Compound, Symmetry, System, Functional, Remark, Result, experiment
HeNaCl, F4̄3m, -, PBE0, -, net magnetization 0.00 μ_B/atom, -
Pb₂CdF₆, I4/mmm, -, PBE0, -, theoretical Eg 5.44 eV, -
VIrB, P6̄2m, spin-unpolarized, r2SCAN, -, modulus of rigidity (G) 123 GPa; elastic modulus (E) 326 GPa, -
Co₈P, I4/mmm, -, r2SCAN, -, formation enthalpy 0.00 eV/atom, -
rhombohedral CsGeCl3, R3m, -, HSE06, -, theoretical Eg 2.29 eV, -
Cd₂CrO₄, Fd3̄m, -, PBE, -, formation enthalpy -1.32 eV/atom, -
litharge (plumbous oxide), -, -, HSE06+D3, -, theoretical Eg^dir 3.31 eV; crystallographic density Dx 9.69 g/cm^3; E_hull (compound itself excluded from the hull) -173 meV per atom, "smallest direct gap = 2.84 eV (300 K, optical absorption), density = 9.334 g/cm³ (litharge, 300 K, X-ray cell volume)"
BaSrInTaO₆, I4̄, start: r²SCAN, G0W0@r²SCAN, -, smallest direct energy gap from single-shot GW with r²SCAN orbitals and eigenvalues 6.45 eV; minimum direct gap minus fundamental gap from G0W0 on top of r2SCAN 0.08 eV, -
Rb₂LiVO₄, Cmc2₁, -, r²SCAN+rVV10, -, net magnetization 0.00 μ_B/atom, -
CaIrSn₃, P3₁21, -, PBE, -, formation enthalpy -0.34 eV/atom, -
Sm2SnS5, Pbam, no spin, r2SCAN, -, atomic volume 21.6 Å^3/atom, -
Cs₂CoO₃, Cmcm, -, r²SCAN+U, -, atomic volume 22.4 Å^3/atom, -
ScMgSi, Cmcm, -, r2SCAN, -, crystallographic density Dx 2.79 g/cm^3; E_coh 3.90 eV/atom; N(EF) 0.57 per eV per atom, -
Cs₂Ba₉Se₉, I4/mmm, -, r2SCAN, -, atomic volume 42.7 Å^3/atom, -
GaSi2P, Pmm2, -, r2SCAN, -, net magnetization 0.00 μ_B/atom, -
Rb2Tl2In, P1, -, r²SCAN+rVV10, -, atomic volume 37.9 Å^3/atom, -
MnZnSi2As4, Pmc21, -, r2SCAN, -, atomic volume 21.9 Å^3/atom, -
NaAgS, Cmcm, -, r²SCAN+rVV10, -, crystallographic density Dx 4.44 g/cm^3; E_hull (compound itself excluded from the hull) 40 meV per atom; E_coh 3.15 eV/atom, -
Tl₂Pt₃S₄, Immm, -, r²SCAN+rVV10, -, formation enthalpy -0.49 eV/atom, -
NaCr2O4, C2/m, -, PBE, -, formation enthalpy -1.92 eV/atom, -
Mn₂CoSi, Pnma, -, r²SCAN+rVV10, -, net magnetization 0.00 μ_B/atom, -
Ac₂MgSiO₆, P6₃mc, -, r2SCAN, -, crystallographic density Dx 8.31 g/cm^3; E_hull (compound itself excluded from the hull) 91 meV per atom; E_coh 6.42 eV/atom, -
YAlH₆, R3̄m, -, r²SCAN+rVV10, -, atomic volume 8.4 Å^3/atom, -
LiTaS3, Cmcm, -, r2SCAN, -, theoretical Eg^dir 0.24 eV, -
BaIrH7, Imm2, -, r2SCAN, -, atomic volume 12.0 Å^3/atom, -
Y(CN2)I, P21/m, -, r²SCAN+rVV10, -, theoretical Eg 3.01 eV, -
Ra₂BiCoO₆, Cm, -, r²SCAN+U, the magnetic order is undecided, largest local moment 2.84 μ_B; volume magnetization μ0M 0.00 T; unsigned degree of spin polarisation at EF 0.0 %; FM stabilisation energy against the most favourable competing order -15 meV per magnetic atom, -
LiAsSe2, Pca21, -, r2SCAN, -, net magnetization 0.00 μ_B/atom, -
Cs₂CrI₂Cl₂, Cmce, -, PBE, -, atomic volume 40.5 Å^3/atom, -
Na₂Al₂O(BO₃)₂, P3̄, -, r²SCAN+rVV10, -, formation enthalpy -2.73 eV/atom, -
Zr₂OSe₃, P3̄m1, -, r²SCAN+rVV10, -, theoretical Eg 0.53 eV, -
CdFeF₄, P2/c, start: HSE06, G0W0@HSE06, -, "QP energy gap Eg from HSE06-based G0W0 3.94 eV; minimum direct quasiparticle gap within a single spin channel (G_0W_0, HSE06 starting point) 4.03 eV; spin splitting of the conduction band edge (HSE06+G0W0) 0.00 eV; VBM spin splitting (G0W0, HSE06 starting point) 0.00 eV", -